Calculated properties

MoSbAs (Cmc21, No. 36); DFT (r2SCAN); average volume per atom: 19.5 A^3/atom
MgCd5Te6 (C222); AM05; average volume per atom: 34.2 A^3/atom
ScNiCoIn (F-43m, No. 216); GAM; average volume per atom: 15.9 A^3/atom
Zn2C (P-3m1, No. 164); DFT (r2SCAN); average volume per atom: 12.7 A^3/atom
defect chalcopyrite CdGa2S4; PET-MAD-S 1.6 (machine-learned potential); average volume per atom: 22.8 A^3/atom; vs measured: volume 22.37 Å³/atom (diffraction)
MgZnHfTiN4 (P2/m); N12; average volume per atom: 10.2 A^3/atom
Ge7Si3 (R3m); HSEsol; average volume per atom: 21.5 A^3/atom
α-Mg; SCAN+rVV10; average volume per atom: 22.4 A^3/atom; vs measured: volume 23.79 Å³/atom (diffraction)
CrS2 (Pa-3); HISS; average volume per atom: 16.2 A^3/atom
WSi5C6 (P3m1); r2SCAN+D3(BJ)-ATM; average volume per atom: 10.7 A^3/atom
In2Ga4AsN3Sb2 (P1); DFT (r2SCAN); average volume per atom: 19.4 A^3/atom
CsSnF2Br (Cm, No. 8), +0.75% [010] uniaxial strain; PBEsol+D3(BJ); average volume per atom: 27.2 A^3/atom